Computed values

Al4PSb3 [Pmm2, #25], (001) plane strained biaxially by -1% by DFT-PBE → calculated smallest direct gap 0.674 eV
perovskite-type RbNbO3 [Amm2] by HSE06@PBE → calculated smallest direct gap 4.808 eV
B20 MnSi by WC → DOS within ~0.2 eV of E_F 0.664 states/eV per atom, degree of spin polarisation around E_F -39.21 %, largest atomic spin magnetic moment 0.943 μB; vs expt.: ordered moment = 0.4 μB (B20, for Mn, approximate, helical ordered state)
HfZrGe2 [P4/mmm] by LAK → DOS within ~0.2 eV of E_F 0.206 states/eV per atom, mean Fermi velocity ⟨v_F⟩ 4.643 10⁵ m/s
wurtzite InAs [P63mc, #186] by GFN1-xTB (tight binding) → lowest zone-centre optic mode frequency (negative when imaginary) 15.18 cm-1
LaCo2Si [R-3m, #166], in the unit cell of LaPt2Si by DFT-PBE → calculated bandgap 0.0 eV
W3MoO12 [P4, #75] by DFT-r2SCAN (remark: doubtful) → electron effective mass 0.26 mₑ
RbPb2PBr2 [P-6m2, #187], (0001) plane strained biaxially by -2% by DFT-PBE → unit cell dimension a 4.215 angstrom, cell parameter along the c axis 12.71 angstrom, crystallographic density D_x 5.866 g/cm3, ⟨d_NN⟩ 3.168 angstrom, shortest Br–X distance (X in the first shell) 3.367 angstrom, maximum first-shell Br–neighbour separation r_max 3.368 angstrom
MgCdTe2 [P3m1, #156], +4.5% shear, axes [1-100] and [0001] by DFT (LDA) → orientationally averaged effective hole mass (harmonic average) 0.256 mₑ, energy difference ΔE with respect to the unstrained lattice 2.368 meV/atom, shear stress 0.476 GPa
InScMn2O6 [P-3m1], spins alternating (0001) planes by DFT-r2SCAN → DOS within ~0.2 eV of E_F 0.097 states/eV per atom, largest atomic spin magnetic moment 3.720 μB
tetragonal SrTiO3 by DFT-r2SCAN (remark: doubtful) → orientationally averaged effective hole mass (harmonic average) 1.434 mₑ
InB2N3 [C2/m] by DFT-r2SCAN (remark: doubtful: it includes the strain energy of another functional's geometry) → E_form -0.4 eV per atom
La2Co2AlB2 [C2/c] by DFT-PBE → largest atomic spin magnetic moment 0.000 μB
YNbMo4 [F-43m, #216] by DFT-PBEsol → unit cell dimension a 7.545 angstrom, crystallographic density D_x 8.747 g/cm3, ⟨d_NN⟩ 2.817 angstrom
Ti3TaSi8 [C222, #21] by PET-OMat-S (machine-learned potential) → atomic volume 14 Å³/atom
Nb by PET-MAD-S 1.6 (machine-learned potential) → atomic volume 18 Å³/atom; vs expt.: volume = 18.56 Å³/atom (diffraction)